[PBEsol] L10 CoPt: net magnetization = 1.10 Bohr magnetons per atom [experiment: net moment = 1.2 μB/atom]
[LDA] L12 Ni3Fe(111) [No. 221], 6.1 Å film: net magnetization = 1.21 Bohr magnetons per atom
[PBEsol] cesium neodymium telluride (CsNdTe2) [No. 166] (remark: not the ground state): net magnetization = 0.75 Bohr magnetons per atom
[PBEsol] intermetallic RhCo [No. 187]: net magnetization = 1.25 Bohr magnetons per atom
[LDA] intermetallic PdNi2(101) [No. 139], 5.2 Å film: net magnetization = 0.61 Bohr magnetons per atom
[rev-vdW-DF2] intermetallic Ta2MoCo(110) [No. 225], 6.7 Å film: net magnetization = 0.08 Bohr magnetons per atom
[PBE] intermetallic Tb3Al(111) [No. 221], 5.5 Å film: net magnetization = 4.69 Bohr magnetons per atom
[PBEsol] scandium manganese sulfide (Sc2MnS3) [No. 71] (remark: not the ground state): net magnetization = 0.69 Bohr magnetons per atom
[PBE] intermetallic MnFeCo2(010) [No. 71], 4.1 Å film: net magnetization = 2.47 Bohr magnetons per atom
[vdW-DF-cx] rutile VO2(001) [No. 136], 5.6 Å film: net magnetization = 0.33 Bohr magnetons per atom
[r2SCAN] intermetallic MoRu [No. 221]: net magnetization = 0.65 Bohr magnetons per atom
[PBEsol] Nb4CrN5 [I4/mmm], (110) surface, 8.6 Å film (remark: not the ground state; doubtful): net magnetization = 0.26 Bohr magnetons per atom
[optB88-vdW] intermetallic Fe2PdCo3Ni3 [No. 157]: net magnetization = 1.34 Bohr magnetons per atom
[LDA] sodium chromium selenide (NaCrSe2) [No. 166], (11-20)-oriented surface, 3.8 Å film: net magnetization = 0.75 Bohr magnetons per atom
[r2SCAN] BaFe2P2O8(100) [No. 2], 12.1 Å film: net magnetization = 0.62 Bohr magnetons per atom
[PBE] Fe, (001) film, about 10 Å thick, with Mn for the outermost Fe: net magnetization = 2.48 Bohr magnetons per atom